Simulation summary

Q: What does r2SCAN+U give for Ni4AlO8 (P-1)?
A: The volume per atom is 9.9 Å³/atom.

Q: What does r²SCAN give for SrI2 (C2/m)?
A: The volume per atom is 58.7 Å³/atom.
Measurements on SrI2 (Pbca) find a volume of 41.45 Å³/atom (diffraction).

Q: What does LDA give for NaBF4 (Pmn21)?
A: The volume per atom is 10.9 Å³/atom.
Measurements on NaBF4 (Cmcm) find a volume of 12.11 Å³/atom (diffraction).

Task: estimate the r²SCAN result for LiCa2P (P63/mmc).
Answer: volume per atom 26.2 Å³/atom

Task: estimate the PBE result for Mn5NiGa3 (C2/m).
Answer: volume per atom 12.9 Å³/atom

Q: What does r²SCAN give for CaLaTl (Pnma) (without spin polarization)?
A: The volume per atom is 33.2 Å³/atom.

Q: What does r2SCAN+rVV10 give for Rb2Ba3Cu2Sb2S10 (C2/m)?
A: The volume per atom is 25.5 Å³/atom.

Q: What does r²SCAN give for RbIn4 (I4/mmm)?
A: The volume per atom is 31.0 Å³/atom.

Task: estimate the r2SCAN+rVV10 result for Si2H6S (Pnn2).
Answer: volume per atom 13.4 Å³/atom
Experimentally, Si2H6S (Pbcn) has a volume of 14.48 Å³/atom (diffraction).

Q: What does r²SCAN give for NaCl (I4/mcm)?
A: The volume per atom is 30.3 Å³/atom.
In experiments on NaCl (Fm-3m), the volume is 22.42 Å³/atom (295 K, diffraction).

Task: estimate the r2SCAN+rVV10 result for TlAu3I4 (P-1).
Answer: volume per atom 33.8 Å³/atom

Q: What does r²SCAN give for Rb3Gd5O9 (P3m1)?
A: The volume per atom is 17.0 Å³/atom.

Task: estimate the r2SCAN+U result for Ruddlesden–Popper Sr3V2O7 (I4/mmm).
Answer: volume per atom 12.6 Å³/atom

Task: estimate the r²SCAN result for RbBe2PS (P3m1).
Answer: volume per atom 18.6 Å³/atom

Q: What does r2SCAN+rVV10 give for NpGeTe (I4/mmm)?
A: The volume per atom is 25.4 Å³/atom.

Q: What does PBE give for B2 ScAg (Pm-3m)?
A: The volume per atom is 20.3 Å³/atom.
Measurements on it find a volume of 19.86 Å³/atom (diffraction).